First-principles data

At the HSE06 level, tetragonal Cd4PoTe3 (space group I-42m, tetragonal) shows a calculated band gap of 1.20 eV.
According to r²SCAN+rVV10, orthorhombic ZnBeSe2 (space group Pna21, orthorhombic) has a calculated band gap of 3.18 eV.
According to HSE06, monoclinic magnesium gallium selenide (MgGa2Se4) (space group P2/m, monoclinic) has a calculated band gap of 2.13 eV. When MgGa2Se4 (defect chalcopyrite-like, tetragonal, I-4) is measured, the band gap is 2.96 eV (powder, 300 K, UV-Vis-NIR diffuse reflectance).
According to HSE06, LiGe10MoTe8Se4 (space group P3m1) has a calculated band gap of 0.67 eV.
At the G0W0 with spin-orbit coupling level, Ac3SbTe3 (space group P213) shows a calculated band gap of 1.46 eV.
According to HSE06, orthorhombic CaIn2I4 (space group Pnma, orthorhombic) has a calculated band gap of 2.66 eV.
According to HSE06, orthorhombic PbMg39O40 (space group Fmmm, orthorhombic) has a calculated band gap of 3.91 eV.
At the HSE06 level, cubic indium(I) chloride (InCl) (space group F-43m, cubic) shows a calculated band gap of 2.97 eV.
At the HSE06 level, triclinic Mg14Ge17N32 (space group P1, triclinic) shows a calculated band gap of 3.26 eV.
At the HSE06 level, triclinic Bi16Ge2Si10O47(O2) (space group P1, triclinic) shows a calculated band gap of 4.98 eV.
At the HSE06 level, orthorhombic CuTcO4 (space group Cmcm, orthorhombic) shows a calculated band gap of 1.02 eV.
At the r²SCAN level, triclinic IrSi5P3 (space group P1, triclinic) shows a calculated band gap of 1.26 eV.
At the r²SCAN+rVV10 level, monoclinic K3TlTiO2F4 (space group Cm, monoclinic) shows a calculated band gap of 2.48 eV.
At the HSE06 level, monoclinic OsSiS (space group P21/c, monoclinic) shows a calculated band gap of 1.32 eV.
According to HSE06, orthorhombic KSc3In2Se6 (space group Cmcm, orthorhombic) has a calculated band gap of 1.16 eV.
According to HSE06, triclinic ZnTaO3 (space group P-1, triclinic) has a calculated band gap of 2.68 eV.
According to HSE06, tetragonal MgPH (space group P4/nmm, tetragonal) has a calculated band gap of 1.77 eV.
According to r²SCAN, trigonal Lu4Co7Ga (space group P-3m1, trigonal) has a calculated band gap of 0.00 eV.
At the GW (G0W0@r²SCAN) level, monoclinic lanthanum tantalate (space group P21/c, monoclinic) shows a calculated band gap of 5.48 eV.
According to DD-r²SCANH with spin-orbit coupling, triclinic Ba7Sr6Hg(O2)14 (space group P-1, triclinic) has a calculated band gap of 4.69 eV.
At the G0W0 with spin-orbit coupling level, rhombohedral Zn16Sn15TeO48 (space group R3, rhombohedral) shows a calculated band gap of 1.89 eV.
At the HSE06 level, orthorhombic IrOsSbTeS2 (space group Pca21, orthorhombic) shows a calculated band gap of 1.15 eV.
At the r²SCAN level, cubic YMn26Co27 (space group Pm-3m, cubic) shows a calculated band gap of 0.00 eV.
According to r²SCAN+rVV10, SrY2Se4 (space group Pnma) has a calculated band gap of 1.78 eV.